DFT results

MnP-type FeP (Pnma) / PBEsol / cell volume per atom: 11.0 Å³ per atom [experiment: volume = 11.80 Å³/atom (diffraction)]
trigonal CaMg₂Bi₂ (P3̄m1) / RPBE / cell volume per atom: 32.1 Å³ per atom [experiment: volume = 29.76 Å³/atom (diffraction)]
Mg2ZrGeO6 (R3) / MACE-MPA-0 (machine-learned potential) / cell volume per atom: 10.9 Å³ per atom
chlorargyrite (AgCl), +1.5% uniaxial strain along [001] / LDA / cell volume per atom: 19.6 Å³ per atom [experiment: unstrained AgCl (Fm-3m): volume = 21.33 Å³/atom (diffraction)]
zinc-blende BP (F-43m) / r2SCAN / cell volume per atom: 11.7 Å³ per atom [experiment: volume = 11.68 Å³/atom (diffraction)]
HfSiO4 (P-6m2), +1% biaxial strain in the (10-10) plane / r²SCAN+D3(BJ)-ATM / cell volume per atom: 23.0 Å³ per atom [experiment: unstrained HfSiO4 (I41/amd): volume = 10.73 Å³/atom (diffraction)]
rhombohedral Al₈P₃NAs₄ (R3m) / GFN1-xTB (tight binding) / cell volume per atom: 20.3 Å³ per atom
Co5Pd3 (P-6m2), +0.5% uniaxial strain along [0001] / PBE / cell volume per atom: 12.8 Å³ per atom
monoclinic Ge₈SSe₃Te₄ (C2/m) / PET-MAD-S 1.6 (machine-learned potential) / cell volume per atom: 24.2 Å³ per atom
Ti2W3 (Fmmm), -2.25% biaxial strain in the (010) plane / PBE / cell volume per atom: 15.8 Å³ per atom
trigonal SnZr₂MoS₈ (P3m1) / optB88-vdW / cell volume per atom: 21.8 Å³ per atom
tetragonal Ba₂AlTaO₆ (P4/mmm) / PBE / cell volume per atom: 13.2 Å³ per atom
SnSi11 (R3), +3% biaxial strain in the (0001) plane / SevenNet-l3i5 (machine-learned potential) / cell volume per atom: 22.4 Å³ per atom
ε-Cu3Sn (Pmmn), +1.5% biaxial strain in the (001) plane / LDA / cell volume per atom: 13.5 Å³ per atom [experiment: unstrained Cu3Sn (Pmmn): volume = 14.05 Å³/atom (diffraction)]
rhombohedral YTiO₃ (R3c) / LDA / cell volume per atom: 11.4 Å³ per atom [experiment: YTiO3 (Pnma): volume = 11.55 Å³/atom (293 K, diffraction)]
tetragonal CaYGaO₄ (I4mm) / MACE-MPA-0+D3(BJ) (machine-learned potential) / cell volume per atom: 12.1 Å³ per atom
hexagonal ordered Si₀.₅Ge₀.₅ (P6₃/mmc) / r2SCAN / cell volume per atom: 17.9 Å³ per atom
tetragonal Ba₃ZrTi₂O₉ (P4/mmm), +1.5% biaxial strain in the (100) plane / PBEsol / cell volume per atom: 13.5 Å³ per atom
rhombohedral Sb₂B₃N₅ (R3m) / SevenNet-l3i5 (machine-learned potential) / cell volume per atom: 10.2 Å³ per atom
monoclinic WMo₂AlN₄ (Cm), +2.25% biaxial strain in the (001) plane / PBE / cell volume per atom: 12.9 Å³ per atom
tetragonal MnCoSn₄ (I422), +0.75% biaxial strain in the (110) plane / PBE (remark: doubtful) / cell volume per atom: 19.6 Å³ per atom
orthorhombic SbBr₄ (Cmmm) / PBE+D3(BJ) / cell volume per atom: 32.1 Å³ per atom
tetragonal ordered Sn₀.₁Si₀.₉ (I4̄m2), +1% uniaxial strain along [001] / LAK / cell volume per atom: 21.9 Å³ per atom
rhombohedral InSe (R3m) / PBE+D3(BJ) / cell volume per atom: 29.0 Å³ per atom
monoclinic V₃CrO₈ (C2/m), +3% biaxial strain in the (100) plane / PET-OMat-S (machine-learned potential) / cell volume per atom: 10.5 Å³ per atom
Al3InP4 (P-43m), +0.5% uniaxial strain along [001] / PBE+D3(BJ) / cell volume per atom: 21.8 Å³ per atom
TiMoSi4 (Amm2) / PBE / cell volume per atom: 14.3 Å³ per atom
orthorhombic RuCoNi₂Al₅ (Pmm2) / SevenNet-0 (machine-learned potential) / cell volume per atom: 14.8 Å³ per atom
monoclinic Hf₃ZrS₆Se₂ (Pm) / PET-MAD-S 1.6+D3(BJ) (machine-learned potential) / cell volume per atom: 23.2 Å³ per atom
rhombohedral Na₂Zr₃Cl₈ (R3m) / r2SCAN / cell volume per atom: 23.6 Å³ per atom
MnFeCo2 (P2/m), +2% uniaxial strain along [100] / PBE / cell volume per atom: 11.7 Å³ per atom
B2 CoAl (Pm3̄m) / SCAN / cell volume per atom: 11.1 Å³ per atom